formula, space group, case, measured, theory, remark, result
tetragonal HfTa₂Si₂ (hafnium tantalum silicide), #127, -, -, r2SCAN+SOC, -, density of states within about 0.4 eV of the Fermi level 0.251 states/eV per atom
rhombohedral intermetallic Sc₂Ru₃Co, #166, "V_Co× center, relative to the pure elements, supercell of 24 atoms", -, GGA-PBEsol, -, defect formation energy 1.70 eV
tetragonal intermetallic MgZrIn₆, #123, "Ag_Mg center, 1 of 4 replaced", -, HSE, -, density of states within about 0.4 eV of the Fermi level 0.396 states/eV per atom
demicheleite-(I) (bismuth sulfoiodide), -, "V_Bi× center, relative to the pure elements, supercell of 24 atoms", -, rev-vdW-DF2, -, defect formation energy 3.13 eV
monoclinic Mg₂RhAl₄Ge₂ (magnesium rhodium aluminum germanide), #12, "Zn_Al center, 1 of 16 replaced", -, r²SCAN, -, substitution energy 0.20 eV
orthorhombic intermetallic V₅Cu, #65, "(010) surface plane, d_slab = 18.0 Å", -, HSE, -, theoretical band gap 0.00 eV
tetragonal MgMnSi (magnesium manganese silicide), #129, "(100) surface plane, d_slab = 9.5 Å", -, HSEsol, doubtful: the result may owe much to the strain of another method's geometry, net moment 1.19 μB/atom
triclinic Al1 As1 In3 N2 P1, #1, -, -, optB88-vdW, -, density of states within about 0.4 eV of the Fermi level 0.056 states/eV per atom
monoclinic Co2 Mo1 Rh3 Ru1 Ta1, #6, -, -, SOGGA, -, density of states within about 0.4 eV of the Fermi level 0.806 states/eV per atom; energy of mixing from TaMoRuCo5 and TaMoRuRh5 in the Amm2 structure 31.24 meV/atom
NaInO2, R-3m, -, "band gap 3.9 eV (rhombohedral delafossite, powder, diffuse reflectance spectroscopy)", HSE, -, theoretical band gap 3.55 eV
hexagonal KLaO₂ (potassium lanthanum oxide), #194, "V_O× center, relative to the pure elements, supercell of 32 atoms", -, GGA-PBEsol, -, defect formation energy 6.48 eV
rhombohedral Lu₂O₃ (lutetia), #167, "(0001) surface plane, d_slab = 4.9 Å", -, GGA-PBEsol, -, surface energy 1.58 J/m2